Calculated properties

Ba(IO3)2·H2O [C2/c]
functional: rVV10
average volume per atom: 15 Å³/atom
expt.: volume = 14.91 Å³/atom (diffraction)

rock-salt CaO [Fm-3m]
functional: revTPSS
average volume per atom: 14 Å³/atom
expt.: volume = 13.92 Å³/atom (298 K, diffraction)

YbIn3 [Pm-3m]
functional: DFT-r2SCAN
average volume per atom: 24 Å³/atom
expt.: volume = 24.60 Å³/atom (diffraction)

Ta5Ge3 [I4/mcm]
functional: r2SCAN+D4
average volume per atom: 16 Å³/atom